## Heusler AlCo₂Nb (space group #225), (001)-plane biaxial strain: -0.8%
r²SCAN results
net magnetic moment: 0.5 μB per atom
lab value: unstrained AlCo2Nb (L2_1, Fm-3m): saturation moment per atom 0.338 μB

## HfSi₂C₃ (space group #156)
LAK results
mean electron effective mass: 2.09 electron masses

## TaGe (space group #141)
r²SCAN results
density: 12.76 g/cm³
mean distance to the nearest neighbour: 2.734 Å
lattice constant a: 3.867 Å
lattice constant c: 8.826 Å
mean distance from the Ge site to its 12 nearest neighbours: 2.867 Å

## FeCo2InGa3 (space group C2/m)
r²SCAN results
remark: doubtful
formation energy: 0.0 eV per atom

## AuAgBa₂Sb₂ (space group #7), +0.5% uniaxial strain parallel to [100]
SevenNet-0 (machine-learned potential) results
volume: 33 Å³ per atom

## SiGe5P6 (space group Cm)
rVV10 results
formation energy: 0.0 eV per atom

## 1T-platinum ditelluride
PET-OMat-S (machine-learned potential) results
volume: 26 Å³ per atom
lab value: volume 24.43 Å³/atom (diffraction)

## TaCs₂SCl₅ (space group #107)
r²SCAN results
remark: doubtful
mean electron effective mass: 2.00 electron masses

## Mg3Pd2AuGa3 (space group P-62m)
AM05 results
density of states within about 0.2 eV of the Fermi level: 0.351 states/eV per atom

## Pt₂Sc₃ (space group #164)
AM05 results
formation energy: -1.0 eV per atom

## Rb₃SbF₆ (space group #146)
PET-MAD-S 1.6 (machine-learned potential) results
elastic constant C44: 5.67 GPa
Poisson's ratio (Hill average): 0.387
longitudinal speed of sound in a polycrystal: 2.920 km/s
transverse speed of sound in a polycrystal: 1.252 km/s
elastic Debye temperature: 153.8 K

## CuCo₂Nb (space group #225), lattice parameters set to NbCo₂Al values
SevenNet-0 (machine-learned potential) results
lowest optical phonon at the zone centre (negative if imaginary): 89.19 cm⁻¹